DFT results

- K3Ag4F12 (Im-3): r2SCAN hull distance 3 meV per atom
- Y4RhBr5 (C2/m): r2SCAN+rVV10 hull distance 15 meV per atom, cohesive energy per atom 4.70 eV atom⁻¹, N(EF) 0.17 per eV per atom, band-structure Sommerfeld coefficient γ_band 4.0 mJ/(mol K²), calculated density 4.86 g cm⁻³
- MgIn5 (Cmmm): r2SCAN hull distance 26 meV per atom
- Sc2HfZr4 (R3m): r2SCAN hull distance 56 meV per atom
- CrNi2Rh (P4/mmm): r2SCAN hull distance 41 meV per atom
- C10H16Eu2Mo4N2O22 (P1): r2SCAN+U+rVV10 (remark: One compound that might be among its lowest competing phases, Eu4Mo4O11 (from the Materials Project, space group Pbam, with 76 atoms in its primitive cell), went uncalculated, so the energy above the hull may be too low) hull distance 163 meV per atom
- FeRuAl2 (I4/mmm): r2SCAN hull distance 109 meV per atom, cohesive energy per atom 5.01 eV atom⁻¹, N(EF) 0.65 per eV per atom, band-structure Sommerfeld coefficient γ_band 6.16 mJ/(mol K²), calculated density 6.70 g cm⁻³
- In5Ga2Sn2 (C2/m): r2SCAN hull distance 71 meV per atom
- Nb2VMn3 (P63/mmc): r2SCAN hull distance 16 meV per atom
- La3Pt3Bi4 (I-43d): r2SCAN+rVV10 hull distance 9 meV per atom
- Cr2Pd4Pt3 (C2/m): r2SCAN hull distance 49 meV per atom
- SrIn4Ga3 (P4/mmm): r2SCAN hull distance 40 meV per atom
- Y3AlS (Pnma): r2SCAN+rVV10 hull distance 17 meV per atom, N(EF) 0.49 per eV per atom, band-structure Sommerfeld coefficient γ_band 5.80 mJ/(mol K²)
- Sr3TiTaO7 (Imm2): r2SCAN+U hull distance 23 meV per atom
- Mn3In2O8 (P-1): r2SCAN+U hull distance 59 meV per atom, N(EF) 0.21 per eV per atom, band-structure Sommerfeld coefficient γ_band 6.5 mJ/(mol K²), calculated density 5.85 g cm⁻³
- bismuth arsenide (BiAs) (R3m): r2SCAN+rVV10 hull distance 0.0 meV per atom, E_form (SOC) 0.020 eV atom⁻¹
- La2Ni3PdAs4 (P-4m2): r2SCAN hull distance 19 meV per atom
- Sm4Mg3Co2 (P2/m): r2SCAN hull distance 18 meV per atom
- ZrNb2C2 (Immm): r2SCAN hull distance 19 meV per atom
- Ba4Pt2Zn3 (C2/m): r2SCAN hull distance 80 meV per atom, cohesive energy per atom 3.16 eV atom⁻¹, N(EF) 0.62 per eV per atom, band-structure Sommerfeld coefficient γ_band 13.14 mJ/(mol K²), calculated density 6.93 g cm⁻³
- TiV4Al5 (P4/mmm): r2SCAN hull distance 54 meV per atom
- SrIr2Si2 (I4/mmm): r2SCAN hull distance 9 meV per atom
- BiGeTeO6 (P-31c): r2SCAN hull distance 152 meV per atom, cohesive energy per atom 4.10 eV atom⁻¹, E_form (SOC) -1.207 eV atom⁻¹
- Fr2N2Br (C2/m): r2SCAN+rVV10 hull distance 14 meV per atom